[GGA-PBEsol] TiNbRu2 (P4/mmm, No. 123), (110) face, 10.8 Å film (remark: doubtful): electronic DOS in a window of about ±0.2 eV centered on the Fermi energy = 0.809 states/eV per atom
[GGA-PBEsol] Ca5Ir3O12 (P-62m, No. 189), Na-on-Ir substitution, 1 in 6: substitution energy = 1.50 eV
[HSE] CaGeO3 (C2/c, No. 15), (001) face, 10.7 Å film: theoretical E_gap = 4.56 eV
[r²SCAN+rVV10] FeBi2F8 (C2/m, No. 12), (010) face, 3.7 Å film: theoretical E_gap = 1.27 eV
[EV93] YScIn2N4 (P2/m, No. 10), Pb-on-Sc substitution, 1 in 4: theoretical widest DOS gap near the Fermi level EF = 0.871 eV, theoretical highest occupied to lowest unoccupied eigenvalue gap = 0.000 eV
[SevenNet-0 (machine-learned potential)] YSeO3F (P21/m, No. 11): enthalpy of formation = -2.42 eV atom⁻¹
[GGA-PBEsol] Fe4CoB2Si (Fmmm, No. 69), Ga-on-B substitution, 1 in 8 (remark: doubtful: it relaxed to a cell whose proportions differ from the given one's by over 8%): electronic DOS in a window of about ±0.4 eV centered on the Fermi energy = 0.996 states/eV per atom, DOS spin polarization near EF = -40.95 %, total spin moment ms of the cell = 25.8 μB, maximum local spin moment = 1.576 μB
[GGA-PBEsol] Lu2Ni2In (P4/mbm, No. 127), (100) face, 7.2 Å film: γ_surf = 1.59 J/m^2
[optB86b-vdW] SnGe2SeTe2 (Cm), (010) surface, 4.2 Å film (remark: doubtful: the k-mesh, or the interpolation on it, may be too coarse): theoretical lowest direct bandgap = 0.771 eV
[PET-OMat-S (machine-learned potential)] NbMo4 (I4/m, No. 87): enthalpy of formation = -0.06 eV atom⁻¹
[MACE-MPA-0 (machine-learned potential)] CoPSe (Pca21, No. 29): enthalpy of formation = -0.45 eV atom⁻¹
[HSE] Y3Ir (Pnma, No. 62), (100) face, 3.6 Å film: theoretical E_gap = 0.00 eV [experiment: bulk Y3Ir (Pnma): band gap = 0 eV (metallic, no gap)]